DFT results

Formula  Space group  Case  Functional  Calculated band gap [eV]  measured
trigonal C4NbSi2Ta  P3m1  -2.4% [11-20] uniaxial strain  BEEF-vdW  0.0  -
rhombohedral F6PtZn  R-3  -  HSE06  4.4  -
tetragonal Al2IrTa2W3  P4mm  -  HSE06  0.0  -
trigonal C8Mo2Si3Ti3  P3m1  -  LDA  0.0  -
beta-SrCN2  R-3m  -  r2SCAN0  5.2  -
monoclinic HgI4InSnTl  Cm  -  r2SCAN  1.6  -
tetragonal BrCs2F2I  I4mm  -  DD-PBE0  5.0  -
Mg2PdNi  P4/mmm  -  WC  0.0  -
tetragonal ordered Sn0.5Si0.5O2  I-4  at a pressure of 2.5 GPa  GLLB-SC  6.3  -
alpha-germanium(II) telluride  -  +1% [11-20] uniaxial strain  TPSSh  0.8  unstrained GeTe (R3m): optical gap = 0.8 eV (crystalline, approximate absorption edge, probably Burstein-shifted above the true gap)
tetragonal AuH5Rb2  I4mm  -  GW (G₀W₀@r2SCAN)  3.8  -
monoclinic AlAs5B2Ga2  Cm  -  PBEsol  0.3  -
InGaAl2Sb2As2  Cm  -  HSE06  0.0  -
tetragonal Al3Co4Ti  I4/mmm  -  optB88-vdW  0.0  -
monoclinic Cu6InRh3Sn2  C2/m  -  optPBE-vdW  0.0  -
tetragonal Bi2CuIn8Ni  I4/mmm  -  HSE06  0.0  -
cubic Cu3Li  Pm-3m  +3.6% [110]/[001] shear strain  vdW-DF2  0.0  -
rhombohedral AsGa3InP3  R3m  -  r2SCAN  0.8  -
wurtzite aluminium nitride  -  -  B3LYP  6.2  band gap = 5.9 eV
hexagonal BN (boron nitride)  P-6m2  -4.5% [1-100] uniaxial strain  r2SCANh  5.6  unstrained BN (P-6m2): optical gap = 6.04 eV (deep-UV cryogenic micro-photoluminescence of the exciton)
monoclinic AsBaH  P2_1/m  -  QSGW  1.8  -
rhombohedral Hg3S2Te2Zn  R3m  -  r2SCAN  0.0  -
orthorhombic CaSnO3 (calcium metastannate)  Imma  -  HSE06  4.0  CaSnO3 (Pnma): optical gap = 4.44 eV (at an unstated temperature)
orthorhombic CN3Zr4  Cmmm  -  HSE06  0.0  -